Computed values

alpha-quartz silica; r2SCAN; lattice thermal conductivity along a at 300 K by the Boltzmann equation in r2SCAN 4.76 W/(m K); lattice thermal conductivity along b at 300 K by the Boltzmann equation in r2SCAN 4.76 W/(m K); lattice thermal conductivity along c at 300 K by the Boltzmann equation in r2SCAN 8.40 W/(m K); free path beyond which half of the heat is carried at 300 K by the Boltzmann equation in r2SCAN 6.9 nm; mean lattice thermal conductivity with one isotope of each element at 300 K by the Boltzmann equation in r2SCAN 6.00 W/(m K); share of the heat-carrying phonons' scattering that is by four-phonon collisions at 300 K by the Boltzmann equation in r2SCAN 29.0 % [experimental value: thermal conductivity 5.96 W/(m K) (quartz, in the basal plane, 323 K), thermal conductivity 12.6 W/(m K) (quartz, single crystal, along c, 298 K)]
TlSn2Se3 in Immm, #71; r2SCAN+rVV10; formation energy -0.43 eV per atom
CuZn2GaS4 in I-42m; HSE06; volume 19.5 Å³ per atom [experimental value: volume 19.03 Å³/atom (299 K, diffraction)]
β-arsenic telluride in R-3m, #166; r2SCAN+rVV10; density 6.24 g/cm³; energy above competing phases 17 meV/atom; cohesive energy 2.72 eV/atom [experimental value: As2Te3 (C2/m): cohesive energy 2.64 eV per atom (heats of formation); As2Te3 (monoclinic, C2/m): density 6.25 g/cm³]